DFT results

1. YPd2Ga3 (space group P6/mmm, hexagonal): DFT-r2SCAN volume 17.3 Å³ per atom
2. Y5In3 (space group P63/mcm), no spin: DFT-r2SCAN density 5.56 g/cm³, cohesive energy 4.01 eV/atom, states at Fermi level 1.19 per eV per atom
3. Th3Ge2 (space group P4/mbm, tetragonal): DFT-r2SCAN formation energy -0.75 eV per atom
4. RbNa2BO3 (space group Pmmn, orthorhombic): DFT-r2SCAN net magnetic moment 0.00 μB per atom
5. KMnO4 (space group I-42m, tetragonal): DFT-r2SCAN density 2.48 g/cm³, cohesive energy 4.12 eV/atom [experiment: KMnO4 (Pnma): cohesive energy = 2203.8 kJ/mol, or 3.8068 eV per atom (298 K); KMnO4 (orthorhombic, H0_2, Pnma): density = 2.703 g/cm³]
6. OsSb2 (space group Pnnm): r2SCAN+rVV10 density 11.19 g/cm³, energy above competing phases -64 meV/atom, cohesive energy 4.79 eV/atom [experiment: density = 11.291 g/cm³ (loellingite)]
7. Si: silicon with 1 C, 1 N and 2 H added, and 1 Si removed, in charge state −1, structure 961af8: DFT-r2SCAN energy from the start -0.38 eV
8. Sr4TiTe2O12 (space group P4/m, tetragonal), ion: Cu, by: interstitial: the learned potential PET-MAD (on structures that it relaxed and DFT didn't) migration barrier for interstitial Cu, by a learned potential 3.40 eV
9. Si-doped AlGaN (89.5% Al, [Si] = 10^17.5 cm⁻³) grown at 1300 °C with Δμ(N) = −1 eV: VASP (PBEsol, Makov-Payne) log10 of the free electrons per cm³ 17.28, log10 of the fixed negative charges per cm³ 16.7, supersaturation of the donor -0.936 eV
10. Mg3Ga2S6 (space group R3, rhombohedral): r2SCAN+rVV10 net magnetic moment 0.00 μB per atom
11. EuNiGe2 (space group Cmcm, orthorhombic): DFT-r2SCAN net magnetic moment 0.00 μB per atom
12. CaTm2S4 (space group Imma): DFT-r2SCAN volume 24.4 Å³ per atom
13. WSe2 (dopant: Nb, doping density: 10^20.7/cm³, growth: 900 °C at anion share 0.65): VASP (PBEsol) (remark: an upper limit) log10 of the compensating charge per cm³ 12
14. ordered Hf0.5Zr0.5Ge2 (space group P-1, triclinic): BEEF-vdW net magnetic moment 0.00 μB per atom
15. Sr2AlH4I3 (space group P21, monoclinic): r2SCAN+rVV10 formation energy -1.00 eV per atom
16. Nb3Os2CuSn3 (space group Cc): DFT-r2SCAN bulk modulus 162 GPa
17. Sr2NiZrO6 (space group R-3): r2SCAN+U net magnetic moment 0.00 μB per atom
18. YScPd2 (space group Fm-3m), (111) surface: DFT-PBE work function 3.20 eV
19. Li2ThN2 (space group P-3m1, trigonal): DFT-r2SCAN volume 13.0 Å³ per atom [experiment: Li2ThN2 (P-3): volume = 13.11 Å³/atom (diffraction)]
20. Sr2W6P9 (space group P-62m, hexagonal), (0001) slab, same orientation, cut at a different position: DFT-PBE surface energy 1.47 J/m²
21. ErPtIn (space group P-62m, hexagonal): DFT-r2SCAN density 12.47 g/cm³, energy above competing phases -63 meV/atom, states at Fermi level 0.67 per eV per atom
22. PtHg4 (space group Im-3m, cubic): DFT-PBE volume 25.8 Å³ per atom [experiment: volume = 23.67 Å³/atom (diffraction)]
23. CaCeUO6 (space group P3m1, trigonal): DFT-PBEsol net magnetic moment 0.00 μB per atom
24. AuVS2 (space group P-6m2, hexagonal), (10-10) slab: DFT-PBE surface energy 0.98 J/m²